DFT (PBEsol) predicts that spinel Y2CdS4 (Fd-3m) (+1.5% biaxial strain in the (001) plane) has a lowest optical phonon at the zone centre (negative if imaginary) of 51.92 cm⁻¹. PET-OMat-S+D3(BJ) (machine-learned potential) predicts that Al6GaAs6Sb (R3m, No. 160) (-1.5% biaxial strain in (0001), no Poisson relaxation) has an energy relative to the unstrained cell of 5.677 meV/atom and a mean in-plane stress, positive in tension of -2.646 GPa. PW91 predicts that CdAu2Pt2Ge (P-6m2, No. 187) (pressure: 3 GPa) has a calculated band gap of 0.0 eV. r2SCAN+D3(BJ) predicts that Mo3TaS5Te3 (Pm, No. 6) has a shortest distance from S to its first shell of neighbours of 2.385 Å and a longest distance from S to its first shell of neighbours of 2.453 Å. rigid-ion Morse (force field) gives ordered Mg0.5Zn0.5GeO3 (R3, No. 146) a shear modulus (Hill average) of 89.68 GPa, a Young's modulus (Hill average) of 232.3 GPa, an elastic constant C11 of 383.4 GPa, an elastic constant C12 of 147.9 GPa, an elastic constant C13 of 88.78 GPa and an elastic constant C33 of 309.0 GPa. MACE-MPA-0 (machine-learned potential) gives Al2MgS4 (Fd-3m, No. 227) ((001) in-plane biaxial strain of +1%) a volume of 19 Å³/atom. In the lab, unstrained Al2MgS4 (Pnma) shows a volume of 19.10 Å³/atom (diffraction). PBE+D3(BJ) predicts that ordered WS1.25Se0.75 (Pm, No. 6) has a lattice constant a of 5.536 Å, a lattice constant b of 3.201 Å, a lattice constant c of 12.43 Å, a density of 8.541 g/cm³, a mean distance to the nearest neighbour of 2.437 Å and a β of the conventional cell of 90.48 °. PET-OMat-S (machine-learned potential) gives PdCo3 (P-3m1, No. 164) (+1.5% axial strain in the [0001] direction) a volume of 12 Å³/atom. r2SCAN meta-GGA gives Bi3Sn3Th2 (R-3m, No. 166) a lattice constant a of 6.869 Å, a lattice constant c of 16.80 Å, a density of 10.50 g/cm³, a mean distance to the nearest neighbour of 3.432 Å, a shortest distance from Bi to its first shell of neighbours of 3.432 Å and a longest distance from Bi to its first shell of neighbours of 3.435 Å. DFT-LDA predicts that Y2BeP2S (P-6m2, No. 187) has a hole mass (harmonic mean over directions) of 0.445 m_e. DFT (PBEsol) predicts that GaSc2YN4 (I-4m2, No. 119) has a lattice constant a of 4.563 Å, a lattice constant c of 9.001 Å, a density of 5.396 g/cm³ and a mean distance to the nearest neighbour of 2.222 Å. LDA (VWN) predicts that AlIn2NAs2 (P3m1, No. 156) has a density of states within about 0.2 eV of the Fermi level of 0.127 states/eV per atom.